Simulation summary

NaAgMnTe2 in P3m1 | r2SCAN | largest atomic moment: 4.37 μB | magnetisation: 0.00 T | lead of parallel spins over the best other order: -46 meV per magnetic atom
V3O7 in P21/m | r²SCAN+U | theoretical least direct gap: 1.02 eV
La(CN2)F in Cmcm | HSE06 | theoretical least direct gap: 3.98 eV | density: 4.96 g/cm³ | energy above competing phases: -5 meV/atom
HgAgTlTeSe in Cmc21 | r²SCAN+rVV10 | theoretical least direct gap: 1.26 eV
WSeBr3 in C2/m | HSE06 | theoretical band gap: 1.8 eV
PdHgRb2Cl6 in I4/mmm | HSE06 | theoretical band gap: 1.9 eV
Ni2AgKF6 in Pmc21 | r²SCAN+U fit to orders, Monte Carlo | Néel temperature by the fit to orders: 179 K
Cr2MnS4 in P63mc | r2SCAN | volume: 18 Å³ per atom [lab value: Cr2MnS4 (Fd-3m): volume = 18.45 Å³/atom (diffraction)]
TlAu2I3 in P-421m | r²SCAN+rVV10 | net magnetic moment: 0.0 μB per atom
Ga3Rh5 in Pbam | PBE | net magnetic moment: 0.0 μB per atom
IrBaP in P213 | r²SCAN+rVV10 | volume: 23 Å³ per atom
CuAcS2 in Pnma | r2SCAN | volume: 22 Å³ per atom
LuCsS2 in P63/mmc | r2SCAN | density: 5.56 g/cm³ | energy above competing phases: -67 meV/atom | cohesive energy: 4.82 eV/atom
Be3Ti4Si3 in Amm2 | r2SCAN | formation energy: -0.6 eV per atom
NaAgS in P4/nmm | r2SCAN | net magnetic moment: 0.0 μB per atom
BaAuP in P-6m2 | r2SCAN | shear modulus: 37 GPa | Young's modulus: 93 GPa
TlPt5Si in P4/mmm | r2SCAN | volume: 16 Å³ per atom
AcMnGe in Pnma | r2SCAN | formation energy: -0.5 eV per atom
CuSrP in P63/mmc | HSE06 | formation energy: -0.9 eV per atom
BiOF in P42/m | HSE06 | theoretical least direct gap: 4.27 eV | density: 7.20 g/cm³ | energy above competing phases: 68 meV/atom [lab value: BiOF (P4/nmm): band gap = 3.6 eV (direct); BiOF (zavaritskite, P4/nmm): density = 9.21 g/cm³ (from X-ray cell)]
Ti2ClF5 in Amm2 | r²SCAN+rVV10 | formation energy: -3.3 eV per atom
Pd3Bi in Cmcm | r2SCAN | density: 12.70 g/cm³ | energy above competing phases: 14 meV/atom | cohesive energy: 3.87 eV/atom | states at Fermi level: 0.54 per eV per atom
Mn7CuO12 in Im-3 | r2SCAN | volume: 10 Å³ per atom
V8Mn3K2O17 in P1 | r²SCAN+U | density: 4.12 g/cm³ | energy above competing phases: 52 meV/atom